Computed values

* Al$_{3}$AuRh$_{2}$Hf$_{3}$ [P$\bar{6}$2m]: SCAN electronic density of states near the Fermi level (within about 0.2 eV) 0.279 states/eV per atom
* RuPt [Pmma]: r2SCAN meta-GGA electronic density of states near the Fermi level (within about 0.2 eV) 1.527 states/eV per atom, average Fermi velocity 3.062 10⁵ m/s
* Mo$_{5}$Nb$_{2}$ [C2/m], biaxially strained by -3% in the (001) plane: HISS electronic density of states near the Fermi level (within about 0.2 eV) 0.384 states/eV per atom, strain energy 47.94 meV per atom, mean in-plane stress (negative in compression) -16.43 GPa
* Au$_{3}$Mo [R$\bar{3}$m]: DFT-LDA (remark: doubtful) electronic density of states near the Fermi level (within about 0.2 eV) 0.694 states/eV per atom
* fcc neptunium dihydride, biaxially strained by +0.8% in the (001) plane: HSE06 hybrid DFT (remark: not the ground state) electronic density of states near the Fermi level (within about 0.2 eV) 0.381 states/eV per atom, spin polarization near the Fermi level 49.69 %, maximum local spin moment 2.905 Bohr magnetons
* TaMoS$_{2}$Se$_{2}$ [P$\bar{6}$m2], (0001) in-plane biaxial strain of +1.6%, no out-of-plane cell relaxation: r2SCAN+D3(BJ) electronic density of states near the Fermi level (within about 0.2 eV) 0.458 states/eV per atom
* TaMo3Pt2Co2 [Fmm2]: r2SCAN+rVV10 electronic density of states near the Fermi level (within about 0.2 eV) 0.547 states/eV per atom
* Ni$_{2}$PdCo$_{3}$ [P3m1]: r2SCAN meta-GGA electronic density of states near the Fermi level (within about 0.2 eV) 0.901 states/eV per atom, spin polarization near the Fermi level -68.00 %, maximum local spin moment 1.981 Bohr magnetons
* ErIrSi3 [I4mm], -0.8% uniaxial strain along [001]: MGGAC electronic density of states near the Fermi level (within about 0.2 eV) 1.095 states/eV per atom, spin polarization near the Fermi level -79.44 %, maximum local spin moment 2.631 Bohr magnetons
* NiCo2Pd [P3m1]: HSE06 hybrid DFT electronic density of states near the Fermi level (within about 0.2 eV) 0.486 states/eV per atom, spin polarization near the Fermi level -54.50 %, maximum local spin moment 2.050 Bohr magnetons
* GaAu$_{3}$La$_{4}$ [Pmm2]: r2SCAN+SOC electronic density of states near the Fermi level (within about 0.2 eV) 0.846 states/eV per atom
* WV2Se4Te2 [P3m1], no spin: MVS electronic density of states near the Fermi level (within about 0.2 eV) 0.926 states/eV per atom
* La3SnN2 [I4/mmm], on the lattice of La3SnO2: DFT (PBEsol) electronic density of states near the Fermi level (within about 0.2 eV) 0.601 states/eV per atom
* Hf$_{3}$Se$_{4}$Te$_{2}$ [C2/m], under an applied pressure of 2 GPa: vdW-DF-cx electronic density of states near the Fermi level (within about 0.2 eV) 0.127 states/eV per atom
* Cu$_{3}$ScP$_{2}$ [P$\bar{3}$m1]: r2SCAN+rVV10+SOC electronic density of states near the Fermi level (within about 0.2 eV) 0.080 states/eV per atom
* Ni$_{2}$Sn$_{3}$ [P$\bar{3}$m1]: mBEEF electronic density of states near the Fermi level (within about 0.2 eV) 0.515 states/eV per atom
* Bi$_{2}$Al$_{4}$SeS [I$\bar{4}$m2]: rev-vdW-DF2 electronic density of states near the Fermi level (within about 0.2 eV) 0.284 states/eV per atom
* Y3RhPd2Ga3 [P-62m], on the lattice of Sc3RhPd2Ga3: DFT (PBEsol) electronic density of states near the Fermi level (within about 0.2 eV) 0.598 states/eV per atom
* gray tin (elemental tin): WC electronic density of states near the Fermi level (within about 0.2 eV) 0.081 states/eV per atom
* PdNb$_{2}$Se$_{4}$ [C2/m]: HSE06 hybrid DFT electronic density of states near the Fermi level (within about 0.2 eV) 0.302 states/eV per atom
* copper iron disulfide (CuFeS$_{2}$) [I$\bar{4}$], [001] axis strained uniaxially by +1.5%: DFT (PBEsol) electronic density of states near the Fermi level (within about 0.2 eV) 0.328 states/eV per atom, strain energy 0.481 meV per atom, uniaxial tensile stress (negative in compression) 0.719 GPa
* In$_{2}$Co$_{2}$Ir$_{2}$ZrHf [P$\bar{4}$m2], biaxially strained by -0.8% in the (001) plane: HSE03 electronic density of states near the Fermi level (within about 0.2 eV) 0.275 states/eV per atom, spin polarization near the Fermi level 79.99 %, maximum local spin moment 1.622 Bohr magnetons
* Ga$_{4}$ZnHg$_{3}$Sr$_{2}$ [P$\bar{4}$m2]: WC electronic density of states near the Fermi level (within about 0.2 eV) 0.328 states/eV per atom
* MnGe [P213]: DFT (PBEsol) electronic density of states near the Fermi level (within about 0.2 eV) 0.683 states/eV per atom, spin polarization near the Fermi level 9.31 %, maximum local spin moment 1.980 Bohr magnetons [experimental value: ordered moment 1.81 μB (for Mn, in a model of a helix of constant moment, at 1.8 K, by neutron diffraction, on a powder)]